{"compound": "h-Al2Ti", "system": "-1.2% strain applied along the [100] axis", "method": "PET-OMat-S (machine-learned potential)", "mean atomic volume [Å³/atom]": 15.9, "expt.": "unstrained Al2Ti (Cmmm): volume 16.09 Å³/atom (diffraction)"}
{"compound": "tetragonal PbZrSr2O6", "space_group": "P4/mmm", "method": "PET-OMat-S (machine-learned potential)", "mean atomic volume [Å³/atom]": 15.1}